Calculated properties

We ran r²SCANh on scheelite-type yttrium orthovanadate and found that its calculated widest gap near the Fermi level is 4.069 eV and its calculated gap between filled and empty levels is 4.069 eV. As measured, YVO4 (zircon, I41/amd) has a band gap of 3.8 eV (single crystal, optical absorption and reflectance).
We ran PBE0-1/3 on neutral Vac$_{N}$ in Al2 N1 P1 (Pmn2$_1$, orthorhombic) (periodic cell with 32 atoms) and found that its calculated widest gap near the Fermi level is 1.468 eV, its calculated gap between filled and empty levels is 1.468 eV, its net spin moment of the cell is 1 μB and its largest spin moment on one atom is 0.059 μB.
When Te$_{Br}$ in Br1 F2 Rb1 (P6$_3$/mmc, hexagonal) (site fraction 1/8) is calculated with HSE06, the calculated widest gap near the Fermi level is 1.687 eV, the net spin moment of the cell is 1 μB and the largest spin moment on one atom is 0.605 μB.
We ran PBEsol on Te$_{S}$ (next to 4 Bi) in Bi2 Cs1 Cu1 S4 (P2$_1$/m, monoclinic) (site fraction 1/16) and found that its calculated widest gap near the Fermi level is 0.405 eV and its calculated gap between filled and empty levels is 0.405 eV.